DFT results

formula & space group & system & experiment & method & remark & calculated bandgap energy [eV] \\
\hline
NbHf2TiO8(010) slab & Cmmm & film 10.2 angstroms in thickness & - & HSE06 & - & 0.00 \\
In6Ni4La(001) slab & I-42m & film 4.7 angstroms in thickness & - & HISS & - & 0.00 \\
lead disulfide (PbS2) & Pa-3 & - & - & HSE06 & - & 1.49 \\
Al2CuNi(110) slab & Fm-3m & film 10.3 angstroms in thickness & - & OFR2 & - & 0.00 \\
HfGeTe & - & (100)-oriented film, approx. thickness 10 Å, Sn instead of the outermost Ge & - & HSE06 & - & 0.00 \\
FrSeO2F & P2_1/m & - & - & HSE06 & - & 5.37 \\
AuCrTe2 & R-3m & (10-10) surface, 6.8 Å film & - & HSE06 & - & 0.00 \\
Pt2Mo(001) slab & Immm & film 16.5 angstroms in thickness & - & r2SCAN & - & 0.00 \\
SnZrO4 & I4_1md & - & - & HSE06 & - & 4.11 \\
MgAgCl3 & R-3 & (11-20) surface, 13.0 Å film & - & HSEsol & - & 4.24 \\
InAuSc(11-20) slab & P6_3/mmc & film 9.5 angstroms in thickness & - & HSE06 & - & 0.00 \\
Sc6CN2(100) slab & C2/m & film 6.9 angstroms in thickness & - & HSEsol & - & 0.00 \\
rock-salt americium monophosphide(110) slab & - & film 8.0 angstroms in thickness & - & PBEsol+D4 & - & 0.00 \\
PbGeSi14C4 & P1 & - & - & PBEsol & doubtful: it relaxed to a cell whose proportions differ from the given one's by over 8% & 0.00 \\
H4MnS2Cl2 & C2/m & - & - & SCAN & - & 2.53 \\
Al3Ru(100) slab & P4_2/mnm & film 9.7 angstroms in thickness & - & PBEsol & - & 0.00 \\
Nb2TaTi3GeSi2 & Amm2 & - & - & HSE06 & - & 0.00 \\
SnTaSSe3 & Pm & isolated sheet, 1L & - & r²SCAN+D3(BJ) & - & 0.00 \\
Nb4B2SnS(11-20) slab & P-6m2 & film 8.2 angstroms in thickness & - & HSE06 & - & 0.00 \\
aluminum orthoarsenate (AlAsO4) & Cmmm & (100) facet, film 6.0 angstroms in thickness & - & HSE06 & - & 0.89 \\
Ir4Sb4TeS3 & R3 & - & - & HSE06 & - & 1.80 \\
CaPdNiP2 & I-4m2 & (100) surface, 6.0 Å film & - & HSE06 & - & 0.00 \\
lanthanum diselenide (LaSe2) & Immm & - & LaSe2 (P21/c): band gap = 1.06 eV (film, optical transmission) & PBEsol & - & 0.79 \\
InSn2SbTe5 & P2_1 & isolated sheet, 2 layers thick & - & HSE06 & - & 1.21 \\
Zn12SbAs7O24 & P1 & - & - & DD-RSH-CAM & - & 6.36 \\
GaMg2Ca3(100) slab & Cmmm & film 8.0 angstroms in thickness & - & HSE06 & - & 0.00 \\
Ga2Mg4Sr(100) slab & Cmmm & film 11.3 angstroms in thickness & - & LDA & - & 0.00 \\
Ca2SnTe3 & P-3m1 & - & - & optB86b-vdW & - & 1.29 \\
Rh5RuY6(010) slab & Cmmm & film 21.5 angstroms in thickness & - & PBEsol & - & 0.00 \\
SnWS2Se2 & Cm & isolated sheet, 2 layers thick & - & LDA & - & 0.00 \\
VZr2Hf2N5(110) slab & C2/m & film 11.9 angstroms in thickness & - & HSE06 & - & 0.00 \\
K5AuCl4 & C2/m & (100) surface, 12.9 Å film & - & HSE12s+SOC & - & 2.82 \\